Simulation summary

1. WOF₃, vanadium replacing W in a sheet, 1 out of 4: r2SCAN workfunction 6.35 eV
2. Mg₃Si₂, (100)-oriented film, ~8 Å thick, outermost Mg replaced by Zn: HSE06 workfunction 3.78 eV
3. tetragonal Sc₂AsSb (space group P4/mmm), (110) face, 14.0-Å-thick slab: r2SCAN (remark: doubtful) workfunction 4.36 eV
4. rhombohedral Zn₂AgBa (space group R3m), (11-20) face, 9.0-Å-thick slab: HISS workfunction 3.01 eV
5. tetragonal Ga₂Ag₂Ca (space group P4/nmm), (100) face, 8.6-Å-thick slab: WC workfunction 3.63 eV
6. hexagonal GaV₄GeC₂ (space group P-6m2), (11-20) face, 4.4-Å-thick slab: r²SCAN+D3(BJ) workfunction 3.91 eV
7. hcp Co (space group P63/mmc), (0001) surface, 13.9 Å film: r2SCAN workfunction 4.98 eV [experimental value: work function = 5.1 eV (hcp, (0001) face, 300 K, photoemission)]
8. Rh₂Ge, (100)-oriented film, ca. 11 Å thick: PBEsol workfunction 4.62 eV